Within RPBE, GeBiSbTe₄ (space group I4̄m2) is found to have a formation energy of 0.0 eV/atom.
Within DFT (PBEsol), CrPd₃Co₂O₆ (space group C2/m) (-0.75% biaxial strain in the (001) plane) is found to have a net magnetic moment of 0.2 μB/atom.
Fe₂PtNi (space group Pmmm) (+2.4% uniaxial strain along [010], other dimensions held) was studied in DFT (PBEsol), where its density of states within about 0.2 eV of the Fermi level equals 0.647 states/eV per atom, its mean Fermi velocity equals 4.102 10⁵ m/s, its spin polarisation near the Fermi level equals -42.85 %, its largest spin moment on one atom equals 2.708 μB, its energy relative to the unstrained cell equals 6.465 meV/atom and its uniaxial stress, positive in tension equals 7.131 GPa.
Within DFT (PBE), zinc-blende aluminum antimonide is found to have a volume of 30 Å³/atom. Experimentally, it has a volume of 28.86 Å³/atom (diffraction).
Within DFT (PBEsol), ordered In₀.₅Ga₀.₅N (space group P4̄m2) (+2% uniaxial strain along [110]) is found to have an energy relative to the unstrained cell of 1.999 meV/atom and a uniaxial stress, positive in tension of 2.456 GPa.
Within DFT (PBE), ordered Sn₀.₁Si₀.₄Ge₀.₅ (space group R3m) (+1% biaxial strain in the (11-20) plane) is found to have a strain normal to the (11-20) plane of -0.507 %.
Within MACE-MPA-0 (machine-learned potential), Cd3ZnS2Se2 (space group P3m1) is found to have a formation energy of -0.7 eV/atom.
Al₆PAs₂Sb₃ (space group P3m1) was studied in r2SCAN meta-GGA, where its shear modulus (Hill average) equals 38.02 GPa, its Young's modulus (Hill average) equals 95.50 GPa, its elastic constant C11 equals 121.1 GPa, its elastic constant C12 equals 38.67 GPa and its elastic constant C13 equals 33.24 GPa.
ZrSiC₂ (space group P3m1) (-1% biaxial strain in the (0001) plane) was studied in DFT (PBE), where its energy relative to the unstrained cell equals 2.714 meV/atom and its mean in-plane stress, positive in tension equals -3.154 GPa.
Within r2SCAN meta-GGA, Th2N2BrCl (space group P21/m) (+3% biaxial strain in the (001) plane) is found to have a lattice constant a of 7.576 Å, a lattice constant b of 4.218 Å, a lattice constant c of 8.060 Å, a density of 7.833 g/cm³, a mean distance to the nearest neighbour of 2.644 Å and a shortest distance from Br to its first shell of neighbours of 3.345 Å.
Within r²SCAN+D3(BJ), TaSnS₄ (space group P6̄m2) is found to have a density of 5.649 g/cm³, a mean distance to the nearest neighbour of 2.530 Å, a lattice constant a of 3.440 Å, a lattice constant c of 12.27 Å and a mean distance from the Ta site to its 6 nearest neighbours of 2.499 Å.
FeNi (space group Pm3̄m) was studied in WC, where its net magnetic moment equals 1.7 μB/atom. Experimentally, Fe0.5Ni0.5 (alloy, Fm-3m) has a saturation moment per atom of 1.69 μB (experimental value quoted from Swartzendruber et al.).
A sheet of WSeTe (+2.4% biaxial strain in its plane) was studied in HSE06@PBE (remark: doubtful), where its ionization energy equals 5.5 eV.
GeBi₃InSe₇ (space group P3m1) was studied in HSE06 hybrid DFT, where its calculated smallest direct gap equals 1.003 eV.
TiWN2 (space group P4/mmm) (on the lattice of TiNbN2) was studied in DFT (PBEsol), where its calculated band gap equals 0.0 eV.
ordered CoGe₀.₅Si₀.₅ (space group P2₁) was studied in DFT (PBE), where its density of states within about 0.4 eV of the Fermi level equals 0.449 states/eV per atom.
Co₂GeWO₇ (space group Cm) was studied in DFT (PBEsol), where its mean distance from the Ge site to its 5 nearest neighbours equals 1.883 Å.
SrCo₂B₂O₆ (space group I4̄2m) was studied in PBE+U, where its largest spin moment on one atom equals 2.700 μB.
Ni6CuAl (space group P4/mmm) (+3.6% shear strain between [001] and [110]) was studied in EAM (force field), where its energy relative to the unstrained cell equals 4.198 meV/atom and its shear stress equals 3.218 GPa.
Nb₂AgCu₃ (space group P3m1) was studied in DFT (PBEsol), where its calculated band gap equals 0.0 eV.
Within revPBE, HfZr4N5 (space group I4/m) is found to have a density of states within about 0.2 eV of the Fermi level of 0.350 states/eV per atom, a shear modulus (Hill average) of 143.6 GPa, a Young's modulus (Hill average) of 358.4 GPa, an elastic constant C11 of 471.8 GPa, an elastic constant C12 of 135.4 GPa and an elastic constant C13 of 104.1 GPa.
cubic perovskite strontium zirconate was studied in HSEsol, where its calculated band gap equals 4.8 eV.
BaPdF4 (space group I4/mcm) (-2.25% biaxial strain in the (110) plane) was studied in DFT (PBE), where its energy relative to the unstrained cell equals 5.790 meV/atom and its mean in-plane stress, positive in tension equals -2.029 GPa.
La3Ta2N3O4 (space group I-4m2) was studied in PET-OMAD-S (machine-learned potential), where its volume equals 14 Å³/atom.